| compound | symmetry | case | functional | volume [A^3/atom] | measured |
|---|---|---|---|---|---|
| O9Si4Sn | #5 | pressure: 6 GPa | DFT-PBEsol | 10.6 | - |
| Sc3Sn | #221 | - | DFT-r2SCAN | 22.9 | - |
| Fe3V | #139 | - | PET-OMat-S (machine-learned potential) | 11.8 | - |
| NiRu7 | #187 | (10-10)-plane biaxial strain: -1.5% | DFT-PBEsol | 12.8 | - |
| ordered Mg0.25Zn0.75Se | #156 | - | DFT-PBEsol | 23.3 | - |
| MgNi6ScTi4 | #139 | -1.6% [110] uniaxial strain | DFT-r2SCAN | 13.9 | - |
| AgMgRbTe2 | #67 | - | PET-MAD-S 1.6 (machine-learned potential) | 34.6 | - |
| AlCu3Ni | #107 | pressure: 2.5 GPa | SevenNet-0 (machine-learned potential) | 12.0 | - |
| Cu16Rh4Ta3Ti | #215 | pressure: 2 GPa | DFT-PBEsol | 12.4 | - |
| Al2CuNiRh | #156 | pressure: 3 GPa | DFT-r2SCAN | 13.6 | - |
| TiCr6Ge6 | P6/mmm | - | PET-OMat-S (machine-learned potential) | 13.8 | - |
| C4H10N4O2 | #2 | pressure: 2 GPa | rVV10 | 7.5 | C4H10N4O2 (P-1) at ambient pressure: volume = 8.77 Å³/atom (295 K, diffraction) |
| PtS8SnTi2 | #10 | - | r2SCAN+D3(BJ) | 20.2 | - |
| tetradymite-type Sb2SeTe2 | #166 | - | r2SCAN+D3(BJ) | 30.8 | volume = 30.32 Å³/atom (302 K, diffraction) |
| Pt4Ru5 | #139 | - | DFT-r2SCAN | 14.3 | - |
| beta-MoSi2 | #181 | - | SevenNet-0 (machine-learned potential) | 13.6 | MoSi2 (I4/mmm): volume = 13.42 Å³/atom (diffraction) |
| AuPd3 | #65 | - | EAM (force field) | 15.3 | - |
| CsCdZn3As3 | Pmm2 | - | PET-MAD-S 1.6 (machine-learned potential) | 24.5 | - |
| Ag2Al3 | #139 | - | AM05 | 16.5 | - |
| TaAlCo4Mo2 | P-4m2 | - | PET-OMat-S (machine-learned potential) | 13.1 | - |
| Mg2S4Sn | #121 | - | DFT-PBEsol | 24.9 | - |
| MgO3Sn | #99 | - | DFT (LDA) | 13.4 | - |
| MnIrO4 | P2/m | - | rVV10 | 11.5 | - |
| C10H10Cl6IN2P | #12 | - | r2SCAN+D4 | 14.8 | - |
| AlAuB4 | #191 | - | DFT-PBEsol | 9.3 | - |
| ε-OTi | - | (0001)-plane biaxial strain: -0.75% | DFT-PBEsol | 10.0 | unstrained OTi (Fm-3m): volume = 9.11 Å³/atom (diffraction) |
| Cl | Cmce | - | PET-OMat-S+D3(BJ) (machine-learned potential) | 26.7 | volume = 29.05 Å³/atom (diffraction) |
| MnTcF6 | Fm-3m | no spin | DFT-r2SCAN | 14.2 | - |
| SSeSnZn | #160 | - | DFT (LDA) | 26.3 | - |
| ordered Ba0.25Ca0.75O | #65 | pressure: 4.5 GPa | rigid-ion Morse (force field) | 14.6 | - |
| BCdH5 | #15 | - | DFT-r2SCAN | 10.1 | - |
| Ba2Pd2S3Se | #6 | - | MACE-MPA-0+D3(BJ) (machine-learned potential) | 25.4 | - |